orthorhombic Y3AuZn2AlGa2 (Amm2) by DFT (r2SCAN) -> average volume per atom 20 A^3/atom
cubic NbIrPb (F-43m) by SevenNet-0 (machine-learned potential) -> average volume per atom 21 A^3/atom
orthorhombic Zr2Pd2Au (Cmcm) by DFT (PBEsol) -> average volume per atom 18 A^3/atom
Ta3NbC2N2 (Pmm2) by DFT (r2SCAN) -> average volume per atom 11 A^3/atom
BaLa3 (P4/mmm) by DFT (r2SCAN) -> average volume per atom 42 A^3/atom
tetragonal Zr2AgAl (I4/mmm) by EAM (force field) -> average volume per atom 21 A^3/atom
AgCd2AlS4 (Ama2) by DFT (r2SCAN) -> average volume per atom 23 A^3/atom
triclinic ordered Ta0.5Nb1.5SnO6 (P1) by hybrid DFT (HSE06) -> average volume per atom 13 A^3/atom
rhombohedral calcium zirconium trioxide (CaZrO3) (R3c) by rigid-ion Morse (force field) -> average volume per atom 13 A^3/atom [lab value: CaZrO3 (Pm-3m): volume 12.99 Å³/atom (diffraction)]
CaAg2S2 (P-3m1) by DFT (r2SCAN) -> average volume per atom 21 A^3/atom
Ti2V4MoWSi4 (Cm) by BEEF-vdW -> average volume per atom 14 A^3/atom
monoclinic Ir2Cu3Al5 (C2/m) by HSE03 -> average volume per atom 14 A^3/atom
trigonal ScAgSe2 (P-3m1) by MACE-MPA-0 (machine-learned potential) -> average volume per atom 22 A^3/atom
rhombohedral Au3TaSe3S (R3m) by PET-OMat-S (machine-learned potential) -> average volume per atom 29 A^3/atom
monoclinic PtPdV6Si3Ge (Pm) by DFT (r2SCAN) -> average volume per atom 14 A^3/atom
monoclinic La8P4SeS2 (C2/m) by BEEF-vdW -> average volume per atom 29 A^3/atom